Simulation summary

With HSE06+D3, we obtain for orthorhombic Sb2Se3 in Pnma a V/N of 27.1 A^3/atom. In the lab, Sb2Se3 (Pnma) shows a volume of 26.92 Å³/atom (diffraction).
Calculations on Ca3Y2Si3O12 in I41/acd with DFT-r2SCAN yield a V/N of 12.0 A^3/atom.
Calculations on Cu4NiGa3Te8 in P2 with DFT-r2SCAN yield a V/N of 26.5 A^3/atom.
Calculations on CaCu2SnS4 in P3121 with DFT-HSE06 yield a V/N of 21.7 A^3/atom.
With DFT-r2SCAN, we obtain for NaCrTiO4 in P21/c a V/N of 10.2 A^3/atom.
Calculations on CuS in Pbca with r2SCAN+rVV10 yield a V/N of 15.1 A^3/atom. In the lab, CuS (P63/mmc) shows a volume of 17.04 Å³/atom (diffraction).
Calculations on alpha-V2O5 in Pmmn with DFT-r2SCAN yield a V/N of 12.7 A^3/atom. When it is measured, the volume is 12.91 Å³/atom (diffraction).
Calculations on KLiSc2Te4 in Cmcm with r2SCAN+rVV10 yield a V/N of 28.7 A^3/atom.
Calculations on PbGe24Si11O72 in P1 with DFT-r2SCAN yield a V/N of 15.2 A^3/atom.
With DFT-r2SCAN, we obtain for PbBe2BPO7 in Pc a V/N of 10.1 A^3/atom.
Calculations on MoGaGe in Pnma with DFT-r2SCAN yield a V/N of 15.9 A^3/atom.
Calculations on Ni8AlGe7Te8O48 in P312 with r2SCAN+U yield a V/N of 10.5 A^3/atom.
With DFT-HSE06, we obtain for MnInGa2O6 in P-1 a V/N of 11.7 A^3/atom.
With r2SCAN+rVV10, we obtain for KTi7C26S14 in P3 a V/N of 16.0 A^3/atom.
Calculations on Bi4Te3Se3 in R3m with r2SCAN+rVV10 yield a V/N of 32.0 A^3/atom.
Calculations on Na2Mg2Zr8In3N4 in P3m1 with DFT-r2SCAN yield a V/N of 19.3 A^3/atom.
Calculations on KNb3O8 in Pmmn with DFT-HSE06 yield a V/N of 15.6 A^3/atom. Experimentally, KNb3O8 (Cmcm) has a volume of 14.91 Å³/atom (diffraction).
With r2SCAN+U, we obtain for Zn2Mn3O8 in R-3m a V/N of 10.4 A^3/atom.
Calculations on Ca4N2Cl in R-3m with DFT-r2SCAN yield a V/N of 21.2 A^3/atom.
Calculations on TiFe24Zn7 in Cm with DFT-r2SCAN yield a V/N of 12.3 A^3/atom.
Calculations on Be2Sc2Al4O11 in C2/c with DFT-r2SCAN yield a V/N of 9.3 A^3/atom.
With DFT-r2SCAN, we obtain for La2PdGa in Amm2 a V/N of 26.8 A^3/atom.
Calculations on Cu3NiO6 in Cmmm with DFT-r2SCAN yield a V/N of 9.7 A^3/atom.
With DFT-r2SCAN, we obtain for Ti2W7N10 in P4/mbm (no spin) a V/N of 11.0 A^3/atom.
With HSEsol, we obtain for Ga4As2O9 in P2/m a V/N of 11.8 A^3/atom.
With DFT-r2SCAN, we obtain for Li2Mg12InGaS16 in P4/mmm a V/N of 17.6 A^3/atom.
Calculations on Y4Sc3S8 in R-3m with DFT-r2SCAN yield a V/N of 20.7 A^3/atom.
With r2SCAN+rVV10, we obtain for ordered Ga0.5Al1.5Te3 in P21 a V/N of 33.2 A^3/atom.
Calculations on Ba2Pb4(OH)2S5 in C2 with vdW-DF3-opt2 yield a V/N of 22.8 A^3/atom.
Calculations on rock-salt MgSe in Fm-3m with DFT (LDA) yield a V/N of 19.6 A^3/atom.
With DFT-r2SCAN, we obtain for Tl3Nb4O12 in R-3m a V/N of 15.7 A^3/atom.
Calculations on Hf12HgTl2Pb4B6Bi3 in Pmm2 with r2SCAN+rVV10 yield a V/N of 20.6 A^3/atom.